Calculations on BaCa2F6 in P-3m1 with HSE06@PBE yield a calculated band-gap energy of 8.83 eV.

Calculations on Ga3P2Sb in P3m1, no. 156 (-1% biaxial strain in the (0001) plane) with rSCAN (remark: doubtful: the gap is so narrow that the bands may be crossed or inverted) yield a calculated band-gap energy of 0.12 eV. Experiment gives Ga3P2Sb (alloy, F-43m) a band gap of 1.7 eV (film, spectroscopic ellipsometry).

Calculations on 3R-tungsten disulfide in R3m, no. 160 with HSE06@PBE yield a calculated band-gap energy of 1.48 eV. As measured, it has an optical gap of 2.07 eV (3R).

With PBEsol, we obtain for Li2PbO2 in P2_12_12_1, no. 19 a calculated band-gap energy of 1.94 eV.